First-principles data

- α-quartz SiO2 (P3221): Vashishta (force field) V/N 12.6 Å³ per atom; vs experiment: volume = 12.58 Å³/atom (diffraction)
- monoclinic MgGeO3 (C2/m): DFT (PBE) V/N 10.9 Å³ per atom; vs experiment: MgGeO3 (C2/c): volume = 10.88 Å³/atom (293 K, diffraction)
- Ga2In6SbAs7 (Amm2): DFT (PBEsol) V/N 27.5 Å³ per atom
- monoclinic H4MnO2Cl2 (C2/m): r2SCAN meta-GGA (remark: not the ground state) V/N 12.9 Å³ per atom; vs experiment: volume = 13.22 Å³/atom (diffraction)